| Crystal | Symmetry | System | Theory | Remark | Result | experimental value |
|---|---|---|---|---|---|---|
| tetragonal Zn3S2Se | I-4m2 | (001) biaxial strain, ε∥ = -1.5%, ε⊥ = 0 | DFT (LDA) | - | electron effective mass 0.14 m₀ | - |
| orthorhombic Sn2BiTaO6 | Pmm2 | in the unit cell of Pb2BiTaO6 | r2SCAN+rVV10 | - | calculated E_gap 1.9 eV | - |
| SnSSe | - | 2D form | HSEsol | doubtful | ionization potential 6.1 eV | - |
| tetragonal PtCoAl2 | P4/mmm | - | DFT-PBE | - | cell volume per atom 13 Å^3/atom | - |
| WMo3 | C2/m | -1% biaxial strain in the (010) plane | DFT-r2SCAN | - | cell volume per atom 16 Å^3/atom | - |
| rock-salt CaO | Fm-3m | - | DFT-r2SCAN | without LO-TO splitting | highest Γ-point phonon frequency 292 1/cm | highest zone-centre phonon = 295 cm⁻¹ (infrared dielectric response) |
| AuBS2 | I-42d | - | DFT-PBE | - | ρ 6.954 g cm⁻³; ⟨dNN⟩ 2.101 Å; cell length a 5.367 Å; c-axis length 9.015 Å | - |
| Zn3O4 | Fd-3m | -1.2% biaxial strain in the (111) plane | MACE-MPA-0 (machine-learned potential) | - | elastic strain energy 2.056 meV per atom; mean in-plane stress σ∥ (positive = tensile) -2.504 GPa | - |
| cubic SrTiO3 | - | uniaxial [111] strain of +0.5% | GW (G₀W₀@PBE) | - | calculated Eg^dir 3.722 eV | unstrained SrTiO3 (perovskite, Pm-3m): smallest direct gap = 3.75 eV (ellipsometry) |
| cubic NiSe2 | Pa-3 | (111) biaxial strain, ε∥ = +3%, ε⊥ = 0 | DFT (LDA) | - | D(E) averaged from about 0.4 eV below to about 0.4 eV above EF 0.656 states/eV per atom | - |
| trigonal ordered Hg0.5Zn0.5Te | P3m1 | uniaxial [0001] strain of +1.5% | DFT (LDA) | - | cell volume per atom 30 Å^3/atom | - |
| Rb4PtPdC4 | P-3m1 | - | WC | doubtful | hole effective mass mh* harmonically averaged over directions 0.550 m₀ | - |